Simulation summary

Sc3AsTe [P21/m], (010) surface, 3.9 Å film by r²SCAN => DOS within ~0.2 eV of EF 0.975 states/eV per atom
Au5Ag2Cu [I4/mmm], (100) facet, 8.0 Å film by HISS => DOS within ~0.2 eV of EF 0.238 states/eV per atom
Co4PtNi [P6/mmm] by r²SCAN => DOS within ~0.2 eV of EF 0.717 states/eV per atom, spin polarization ratio near the Fermi energy -63.39 %, largest local magnetic moment (spin contribution) 2.103 Bohr magnetons
ScRh6Ga5 [Cmmm], (010) surface, 19.2 Å film by GGA-PBEsol => DOS within ~0.2 eV of EF 0.337 states/eV per atom
CaMg2Cu4 [I4/mmm] by DFT-LDA => DOS within ~0.2 eV of EF 0.340 states/eV per atom
AlCu [P21/m], (010) facet, 8.0 Å film by HSE12 => DOS within ~0.2 eV of EF 0.243 states/eV per atom
Ag4CuZn5 [P4/mmm], (110) facet, 4.2 Å film by r²SCAN+SOC (remark: doubtful) => DOS within ~0.2 eV of EF 0.291 states/eV per atom
Zr4CoPt [P4/mcc], (101) facet, 8.3 Å film by v2-sregTM => DOS within ~0.2 eV of EF 1.116 states/eV per atom
Ca3Mg2In2 [Immm], (100) surface, 9.3 Å film by r²SCAN => DOS within ~0.2 eV of EF 0.610 states/eV per atom
SrGaN [P4/nmm], (100) facet, 13.2 Å film by r²SCAN => DOS within ~0.2 eV of EF 0.140 states/eV per atom
HfPd2Sn, (110) film, about 9 Å thick, with Zr for the outermost Hf by HSEsol => DOS within ~0.2 eV of EF 0.442 states/eV per atom
Fe3Si [P63/mmc] by v2-sregTM => DOS within ~0.2 eV of EF 0.777 states/eV per atom, spin polarization ratio near the Fermi energy -16.72 %, largest local magnetic moment (spin contribution) 2.033 Bohr magnetons; vs observed: Fe3Si (Fm-3m): ordered moment 2.4 μB (for Fe)
TiTaNbIr [F-43m], (110) facet, 8.9 Å film by GGA-PBEsol => DOS within ~0.2 eV of EF 1.105 states/eV per atom
TaNb6 [I4/mmm], (100) facet, 4.9 Å film by HSE => DOS within ~0.2 eV of EF 0.720 states/eV per atom
AuAg4Zn4 [I4/mmm] by GGA-PBEsol => DOS within ~0.2 eV of EF 0.280 states/eV per atom
TaMoSe3Te [Cm], 2D sheet, 2 layers by rVV10 => DOS within ~0.2 eV of EF 0.327 states/eV per atom
AgAl, (100)-oriented slab, about 9 Å thick ({110} on the underlying cubic axes) by GGA-PBEsol => DOS within ~0.2 eV of EF 0.398 states/eV per atom
Ti3Au4Al [I4/mmm] by r²SCAN => DOS within ~0.2 eV of EF 0.523 states/eV per atom, spin polarization ratio near the Fermi energy 13.49 %, largest local magnetic moment (spin contribution) 0.820 Bohr magnetons
CrCo3 [P63/mmc], (0001) facet, 3.9 Å film by LDA+SOC (remark: doubtful) => DOS within ~0.2 eV of EF 1.269 states/eV per atom, largest local magnetic moment (spin contribution) 1.270 Bohr magnetons, magnitude of the largest atomic orbital magnetic moment 0.049 Bohr magnetons
Mn2FeGa [Fm-3m], (110) facet, 4.1 Å film by DFT-LDA => DOS within ~0.2 eV of EF 0.960 states/eV per atom, spin polarization ratio near the Fermi energy -24.78 %, largest local magnetic moment (spin contribution) 3.388 Bohr magnetons
Mg4PdAl [I422], (100) facet, 13.4 Å film by r²SCAN => DOS within ~0.2 eV of EF 0.409 states/eV per atom
Mg6AgAl [I4/mmm], (100) surface, 8.9 Å film by SG4 (remark: doubtful) => DOS within ~0.2 eV of EF 0.372 states/eV per atom
TaOsSb, (110)-oriented slab, about 13 Å thick (on the ordered crystal's own axes), with As for the outermost Sb by r²SCAN => DOS within ~0.2 eV of EF 0.223 states/eV per atom
Sc3GaO [P63/mmc], (10-10) surface, 21.0 Å film by HSE => DOS within ~0.2 eV of EF 0.752 states/eV per atom